Task: estimate the SevenNet-0 (machine-learned potential) result for HfCoPtSi2 (I-4m2, no. 119).
Answer: lowest Γ-point phonon frequency excluding acoustic modes (imaginary reported as negative) 80.21 cm^-1

Q: What does vdW-DF give for Cu3S2Se (P3m1, no. 156) (P = 3 GPa)?
A: The cell volume per atom is 19.4 Å³ per atom.

Task: estimate the PBEsol result for Ti2NbVO8 (Cm, no. 8) (+2% (001) biaxial strain) (remark: doubtful).
Answer: maximum first-shell Ti–neighbour separation r_max 2.178 Å

Q: What does r2SCAN give for Mg2Cd2SeTe3 (Cm, no. 8) (uniaxial strain ε = -1.6% along [001])?
A: The computed minimum direct band gap is 1.765 eV.

Q: What does LDA give for NaGaSeTe (R3m, no. 160)?
A: The formation enthalpy is -0.10 eV atom⁻¹.

Q: What does PBEsol give for strontium nickel tungstate (Fm-3m, no. 225) (in the Ba2NiWO6 lattice)?
A: The magnetic moment is 0.20 μB per atom.

Q: What does HSE06@PBE give for Hg4SbB3O10 (Cm, no. 8)?
A: The computed bandgap is 2.65 eV.

Task: estimate the PBEsol result for Ba2LaTaO6 (Pmm2, no. 25) (remark: without LO-TO splitting).
Answer: highest Γ-point phonon frequency 781 cm^-1

Measurements on unstrained Mo (Im-3m) find a density of 10.22 g/cm³ (at STP).
Q: What does PBE give for bcc molybdenum (+2.4% (001) biaxial strain)?
A: The ρ is 9.793 g/cm3, the ⟨d_NN⟩ is 2.766 Å, the shortest Mo–neighbor distance in the first coordination shell is 2.766 Å, the maximum first-shell Mo–neighbour separation r_max is 2.766 Å and the strain along the (001) plane normal is -1.487 %.

Q: What does r2SCAN give for GaIn3Sb4 (Amm2) (+2.4% uniaxial strain along [010])?
A: The E(ε) − E(0) is 3.851 meV atom⁻¹ and the uniaxial stress (tension positive) is 1.519 GPa.

Q: What does r2SCAN+D3(BJ) give for Ba2AuSbS4 (Pmmm, no. 47) (P = 1 GPa)?
A: The cell volume per atom is 27.6 Å³ per atom.

Experimentally, La2O3 (P-3m1) has a highest zone-centre phonon of 408 cm⁻¹ (single crystal, Raman spectroscopy).
Q: What does r2SCAN give for hexagonal La2O3 (P-3m1) (remark: without LO-TO splitting)?
A: The highest Γ-point phonon frequency is 441 cm^-1.